face-centered cubic aluminum by PBEsol -> density of states within about 0.2 eV of the Fermi level 0.391 states/eV per atom, mean Fermi velocity 14.98 10⁵ m/s, shear modulus (Hill average) 34.35 GPa, Young's modulus (Hill average) 90.57 GPa, elastic constant C11 121.6 GPa, elastic constant C12 63.74 GPa [lab value: shear modulus 25 GPa, Young's modulus 68 GPa (bonding wire), C11 108 GPa (fcc), C12 63 GPa (single crystal, 300 K)]
indium(I) oxide (In₂O) in Pn3̄m by r²SCAN+D3(BJ) -> density of states within about 0.2 eV of the Fermi level 0.436 states/eV per atom
bcc iron by LDA (VWN) -> density of states within about 0.2 eV of the Fermi level 0.993 states/eV per atom, mean Fermi velocity 4.119 10⁵ m/s, spin polarisation near the Fermi level 41.36 %, largest spin moment on one atom 2.101 μB [lab value: ordered moment 2.2 μB (for Fe, neutron scattering)]
Mn₃CoTe₄ in P3̄m1 by LDA (remark: not the ground state) -> density of states within about 0.2 eV of the Fermi level 1.098 states/eV per atom, spin polarisation near the Fermi level -33.18 %, largest spin moment on one atom 3.502 μB
Ba₂SbTaO₆ in P4/mmm, external pressure of 8 GPa by PBEsol (remark: doubtful) -> density of states within about 0.2 eV of the Fermi level 0.126 states/eV per atom
ordered Ba₀.₅Ca₀.₅AuSi in Pmm2 by SCAN -> density of states within about 0.2 eV of the Fermi level 0.550 states/eV per atom
TaWSe₃Te in P3m1, (0001) biaxial strain, ε = +2.4% by r2SCAN -> density of states within about 0.2 eV of the Fermi level 0.454 states/eV per atom
ErP2 in P6/mmm by LDA -> density of states within about 0.2 eV of the Fermi level 4.408 states/eV per atom, mean Fermi velocity 0.767 10⁵ m/s, spin polarisation near the Fermi level -90.49 %, largest spin moment on one atom 2.357 μB
In2Cu in P4/mmm, at 20 GPa by PBE+D3(BJ) -> density of states within about 0.2 eV of the Fermi level 0.292 states/eV per atom, enthalpy relative to the Fm-3m structure 128.6 meV/atom
MoTiN₂ in P3̄m1 by r2SCAN (remark: doubtful) -> density of states within about 0.2 eV of the Fermi level 0.273 states/eV per atom
Mo₃HfN₄ in C2/m, [100] axis strained by +3.6%, remaining dimensions unchanged by PBE -> density of states within about 0.2 eV of the Fermi level 0.421 states/eV per atom, energy relative to the unstrained cell 27.01 meV/atom, uniaxial stress, positive in tension 21.88 GPa
Ga₂MnGeO₆ in P6̄m2 by revTPSS -> density of states within about 0.2 eV of the Fermi level 0.094 states/eV per atom, spin polarisation near the Fermi level 33.94 %, largest spin moment on one atom 4.003 μB
cadmium silicon arsenide (CdSiAs₂) in P3m1, external pressure of 2 GPa by LDA -> density of states within about 0.2 eV of the Fermi level 0.353 states/eV per atom, mean Fermi velocity 4.344 10⁵ m/s
fcc cobalt, relaxed from fcc by PBEsol -> density of states within about 0.2 eV of the Fermi level 1.125 states/eV per atom, mean Fermi velocity 3.856 10⁵ m/s, spin polarisation near the Fermi level -73.22 %, largest spin moment on one atom 1.707 μB, energy relative to the bcc structure -95.76 meV/atom [lab value: Co (cubic close-packed (fcc), nanocrystalline, Fm-3m): ordered moment 1.8 μB (film, 21.6 nm, for Co, 300 K, SQUID magnetometry)]
AgMo in P6̄m2, constrained to the CoAg lattice by LDA (VWN) -> density of states within about 0.2 eV of the Fermi level 0.655 states/eV per atom, mean Fermi velocity 6.279 10⁵ m/s
PdGeO₂ in R3̄m, (0001) biaxial strain, ε = +2.4% by PBEsol -> density of states within about 0.2 eV of the Fermi level 0.586 states/eV per atom, mean Fermi velocity 2.753 10⁵ m/s, mean in-plane stress, positive in tension 4.141 GPa
NiTaSi in F4̄3m by PBE -> density of states within about 0.2 eV of the Fermi level 0.743 states/eV per atom, mean Fermi velocity 3.737 10⁵ m/s, shear modulus (Hill average) 71.35 GPa, Young's modulus (Hill average) 189.9 GPa, elastic constant C11 276.4 GPa, elastic constant C12 142.0 GPa
TiCsBr₃ in P6₃/mmc by LDA -> density of states within about 0.2 eV of the Fermi level 0.588 states/eV per atom, spin polarisation near the Fermi level 74.59 %
PdCoGe₂ in P2₁ by PBE -> density of states within about 0.2 eV of the Fermi level 0.508 states/eV per atom
AlRuLa₂O₆ in P4/mmm by LDA -> density of states within about 0.2 eV of the Fermi level 0.351 states/eV per atom
face-centered cubic iridium by PBE -> density of states within about 0.2 eV of the Fermi level 0.975 states/eV per atom, mean Fermi velocity 7.502 10⁵ m/s, Drude plasma energy (mean over directions) 10.37 eV, resistivity times mean free path, ρλ (mean over directions) 3.747 10⁻¹⁶ Ω m² [lab value: Ir (Fm-3m): product of resistivity and mean free path 3.8 10⁻¹⁶ Ω m² (film, 295 K, by Fuchs' model, Fuchs-Sondheimer fit of resistivity against thickness)]
Al3PNSb in Imm2, on the lattice of Ga3PNSb by PBE -> density of states within about 0.2 eV of the Fermi level 0.226 states/eV per atom
silver indium oxide (AgInO₂) in R3̄m, constrained to the NaInO₂ lattice by PBE (remark: doubtful) -> density of states within about 0.2 eV of the Fermi level 0.094 states/eV per atom
ScP₂S₄I in P4/mmm by SCAN -> density of states within about 0.2 eV of the Fermi level 0.266 states/eV per atom